Q: What does HISS give for WSSe (Pnma)?
A: The theoretical bandgap energy is 1.62 eV.
In experiments on WSSe (P3m1), the optical gap is 1.84 eV (film, 1 layer, photoluminescence band centre).

Task: estimate the DFT-HSE06 result for SnCa2O4 (Pbam, no. 55).
Answer: cell parameter a 5.746 Å, length of lattice vector b 9.757 Å, lattice constant c 3.266 Å, density ρ 4.767 g/cm3, average nearest-neighbor distance 2.153 Å and mean nearest-neighbour distance of O 2.083 Å
Measurements on it find a = 5.75, b = 9.699, c = 3.266 Å (orthorhombic Pb2PtO4-type, powder XRD, on the paper's own axes).

Q: What does DFT-r2SCAN give for In8Cu2AgNi (C222, no. 21)?
A: The density of states N(E) averaged over approximately EF ± 0.4 eV is 0.379 states/eV per atom.

Task: estimate the DFT-PBEsol result for InPdPt (C2/m, no. 12).
Answer: enthalpy of formation -0.47 eV atom⁻¹

Q: What does DFT-r2SCAN give for PbSr4S5 (I4/mmm, no. 139)?
A: The cell parameter a is 4.262 Å and the lattice constant c is 30.17 Å.

Task: estimate the DFT-r2SCAN result for a neutral Ta vacancy (site 3 of 3) in Ta3W3Mo (Cm) (28-atom cell).
Answer: density of states N(E) averaged over approximately EF ± 0.4 eV 0.682 states/eV per atom

Task: estimate the DFT-r2SCAN result for a Cu-on-Ni substitution (Cu_Ni) in delta-Ni2Al3 (P-3m1, no. 164) (1 in 18).
Answer: density of states N(E) averaged over approximately EF ± 0.4 eV 0.246 states/eV per atom

Task: estimate the DFT-PBEsol result for the (100) facet of Zr6B2CS3 (C2/m, no. 12) (22.5 Å film).
Answer: work function φ 3.70 eV

Task: estimate the r2SCAN+rVV10 result for the (110) surface of NiCuZnAl (P4mm) (4.1 Å film).
Answer: density of states N(E) averaged over approximately EF ± 0.2 eV 0.580 states/eV per atom

Q: What does DFT-r2SCAN give for a Sc-on-Pb substitution (Sc_Pb) (site 2 of 2) in Pb2TlLiO6 (R3, no. 146) (1 in 8)?
A: The ΔE_sub is -5.18 eV.

Q: What does DFT-HSE06 give for the (100) surface of CsAlTe2 (I4/mcm) (9.0 Å film)?
A: The IP is 5.83 eV.

Task: estimate the PET-OMAD-S+D3(BJ) (machine-learned potential) result for LiK5Sb2 (R-3m, no. 166).
Answer: Voigt–Reuss–Hill shear modulus 7.11 GPa, isotropic Young's modulus in the Voigt–Reuss–Hill (VRH) scheme 18.53 GPa, single-crystal elastic constant C11 33.70 GPa, single-crystal elastic constant C12 13.36 GPa, single-crystal elastic constant C13 1.90 GPa and single-crystal elastic constant C33 39.29 GPa